| formula | space group | case | expt. | method | cell volume per atom [A^3/atom] |
|---|---|---|---|---|---|
| LiZrPt2 | #123 | - | - | PBEsol | 15.8 |
| S2As2O9 | P21/c | - | volume 14.13 Å³/atom (diffraction) | r2SCAN+D3(BJ)+SOC | 13.8 |
| PtNi8CuSn2 | P3m1 | - | - | PBEsol | 12.3 |
| Mo2Si | P-62m | - | - | r2SCAN | 14.6 |
| Hg2MgSTe2 | #119 | - | - | r2SCAN | 31.7 |
| Nb3Pd2 | #139 | - | - | PBEsol | 16.1 |
| CaSnC2O6 | R-3 | - | - | SCAN | 13.1 |
| NaSn2Te3 | Immm | - | - | PET-OMat-S (machine-learned potential) | 31.9 |
| Ti2MnIr2PdGa2 | P-4m2 | - | - | PBEsol | 13.7 |
| MoB4 | #71 | - | - | optB88-vdW | 8.6 |
| Al3SbAs2 | #164 | ordered, space group P-3m1, 33% unlike pairs | - | PBEsol | 19.7 |
| Ga3AlN2As2 | Pm | +1% biaxial strain in the (001) plane | - | PBEsol | 16.3 |